First-principles data

DFT (PBEsol) run on Y2PdGe (space group Amm2) finished: volume = 22 Å3/atom
PET-OMAD-S (machine-learned potential) run on NaCl-type SrS, +0.8% [111] uniaxial strain finished: volume = 27 Å3/atom [measured: unstrained SrS (Fm-3m): volume = 27.27 Å³/atom (diffraction)]
MACE-MPA-0 (machine-learned potential) run on TaNiSi (space group F-43m), (001) plane strained biaxially by +2% finished: volume = 15 Å3/atom
PET-OMAD-S (machine-learned potential) run on Sc2HgAl (space group P4/mmm) finished: volume = 20 Å3/atom